Computed values

cubic diamond (C) (+3% [001] uniaxial strain) was studied in PET-MAD-S 1.6 (machine-learned potential), where its strain energy per atom equals 15.39 meV/atom and its uniaxial normal stress (compression negative) equals 29.24 GPa.

trigonal ordered ZnS0.5Se0.5 in P3m1 ((0001)-plane biaxial strain: -3.6%) was studied in DFT-PBEsol, where its volume per atom equals 19.7 Å³/atom.

monoclinic GaCuMg4O6 in P2/m (under an applied pressure of 8 GPa) was studied in DFT-PBEsol, where its maximum first-shell Ga–neighbour separation r_max equals 1.909 Å and its change in cell volume equals -4.999 %.

Within DFT (LDA), trigonal WS2 in P-3m1 is found to have an electronic density of states near the Fermi level (within about 0.2 eV) of 0.383 states/eV per atom, a VRH shear modulus G of 46.32 GPa, a Young's modulus E in the Hill approximation of 112.7 GPa, an elastic tensor component C11 of 219.8 GPa, an elastic tensor component C12 of 16.10 GPa and an elastic tensor component C13 of 41.06 GPa. When WS2 (P63/mmc) is measured, the Young's modulus is 302.4 GPa (monolayer).

monoclinic Ni2CoRuSi8 in P2/m was studied in PET-OMat-S (machine-learned potential), where its lowest zone-centre optic mode frequency (negative when imaginary) equals 81.28 1/cm.

monoclinic GeHf2O6 in C2 was studied in MACE-MPA-0+D3(BJ) (machine-learned potential), where its lowest zone-centre optic mode frequency (negative when imaginary) equals 88.17 1/cm.

RhAl2 in P4/mmm was studied in DFT-PBE, where its electronic density of states near the Fermi level (within about 0.2 eV) equals 0.423 states/eV per atom and its mean carrier speed at the Fermi energy equals 7.182 10⁵ m/s.

B1 HfC ((001)-plane biaxial strain: -2.4%) was studied in DFT-PBE, where its lowest zone-centre optic mode frequency (negative when imaginary) equals 387.1 1/cm.

Within DFT-HSE06, orthorhombic Ta2O5 in Pmmn is found to have a computed direct gap Eg,dir of 4.099 eV. Experimentally, Ta2O5 (Amm2) has a band gap of 4.0 eV (powder, diffuse reflectance).

Within DFT (LDA), hexagonal VSSe in P-6m2 (spin polarisation off) is found to have an electronic density of states near the Fermi level (within about 0.2 eV) of 1.017 states/eV per atom.

Within DFT-PBEsol, tetragonal AuAgF4 in I4/mcm is found to have a computed direct gap Eg,dir of 1.071 eV.

trigonal SnTlKF6 in P3m1 was studied in DFT-PBE, where its ρ equals 4.986 g/cc, its mean nearest-neighbor separation equals 2.211 Å, its a equals 6.108 Å, its unit-cell parameter c equals 4.908 Å and its avg. NN distance at the K site (9 neighbors) equals 3.025 Å.

Within MACE-MPA-0 (machine-learned potential), Ba2ScTaO6 in P4/mmm is found to have a volume per atom of 14.5 Å³/atom.

BiVS4 in P2/m (+1.5% uniaxial strain along [010]) was studied in PBE+D3(BJ), where its maximum site-projected spin moment equals 0.270 Bohr magnetons, its strain energy per atom equals 1.245 meV/atom and its uniaxial normal stress (compression negative) equals 1.419 GPa.

Zn4SeTe3 in R3m was studied in PET-MAD-S 1.6+D3(BJ) (machine-learned potential), where its elastic tensor component C44 equals 22.61 GPa.

H2O in P42nm was studied in r2SCAN+D3(BJ), where its E_f equals -1.06 eV atom⁻¹. Experiment gives H2O (ice, P63/mmc) a formation enthalpy of -292.72 kJ/mol (298 K).

rhombohedral ordered In0.75Ga0.25AlO3 in R3 (under an applied pressure of 10 GPa) was studied in DFT-PBEsol, where its volume per atom equals 9.5 Å³/atom.

trigonal ordered Sc0.5Ga0.5N in P3m1 ((11-20)-plane biaxial strain: +1.5%) was studied in DFT-PBEsol, where its a equals 3.386 Å, its unit-cell parameter c equals 5.313 Å, its ρ equals 4.555 g/cc, its mean nearest-neighbor separation equals 1.992 Å, its shortest Ga nearest-neighbour distance equals 1.955 Å and its maximum first-shell Ga–neighbour separation r_max equals 2.037 Å.

tetragonal WVO5 in I4mm was studied in DFT-PBE (remark: doubtful), where its net magnetization equals 0.03 Bohr magnetons per atom.

Li3Ag3PAs in P3m1 was studied in DFT-PBEsol, where its E_f equals -0.33 eV atom⁻¹.

Within DFT-PBE, rhombohedral ordered Sn0.125Ge0.125Si0.75 in R3m (under an applied pressure of 3 GPa) is found to have a computed direct gap Eg,dir of 0.220 eV.

Within PBE+D3(BJ), rhombohedral GaS in R3m is found to have a computed bandgap of 1.53 eV. Measurements on GaS (3-layer polytype, R3m) find a band gap of 2.53 eV (nanostructure, optical).

Within DFT-r2SCAN, glaserite-type K3NaSe2O8 in P-3m1 (+3% uniaxial strain along [1-100]) is found to have a lowest zone-centre optic mode frequency (negative when imaginary) of 32.52 1/cm, a direction-averaged optical dielectric constant of 2.410 and a mean long-wavelength refractive index of 1.552.

SnSi2GeO8 in C2 (+3.6% uniaxial strain along [010]) was studied in DFT-PBEsol, where its maximum first-shell O–neighbour separation r_max equals 1.745 Å and its mean lateral strain ε_lat equals -0.479 %.

trigonal BaSb2O6 in P-31m ((0001)-plane biaxial strain: +0.8%) was studied in DFT-PBEsol, where its strain energy per atom equals 1.506 meV/atom and its average in-plane stress (tensile positive) equals 1.966 GPa.

orthorhombic ordered InP0.8As0.2 in Imm2 was studied in DFT-PBEsol (remark: doubtful: it includes the strain energy of another functional's geometry), where its E_f equals -0.19 eV atom⁻¹.

Within r2SCAN+rVV10, monoclinic Ru3TiO8 in C2/m is found to have an electronic density of states near the Fermi level (within about 0.4 eV) of 0.640 states/eV per atom.

Within PET-OMAD-S (machine-learned potential), monoclinic ordered Sn0.25Si0.75O2 in P2/m (+0.75% [001] uniaxial strain) is found to have a strain energy per atom of 0.425 meV/atom and a uniaxial normal stress (compression negative) of 1.984 GPa.

Within HSEsol, Cu2CdSnO4 in P-3m1 (at 20 GPa) is found to have a net magnetization of 0.06 Bohr magnetons per atom.

tetragonal RuZrSr2O6 in I4/m was studied in MACE-MPA-0 (machine-learned potential), where its lowest zone-centre optic mode frequency (negative when imaginary) equals -44.69 1/cm.

A two-dimensional crystal of BN was studied in DFT-PBEsol, where its electron affinity (EA) equals 1.26 eV.

monoclinic InBAl2As4 in Pm was studied in PBE0@PBE, where its computed bandgap equals 1.84 eV.